Benchmark for NpBi (Fm-3m)

### Lattice constant a
| source | value | notes |
|---|---|---|
| expt. | 6.37 Å | cell in MAGNDATA entry 3.7 |
| expt. | 6.373 Å | NaCl type (B1) |
| DFT (PBEsol) | 6.266 Å | calculated |